Simulation summary

1. Pb₂SSe (space group #129), (100) face, film thickness 6.4 Å: HSE06@PBE calculated smallest direct gap 1.442 eV [observed: bulk PbS0.5Se0.5 (alloy, Fm-3m): band gap 0.33 eV (300 K)]
2. Pb₂SnS₂Se (space group #156), (112̄0) face, film thickness 8.5 Å: LDA calculated smallest direct gap 1.133 eV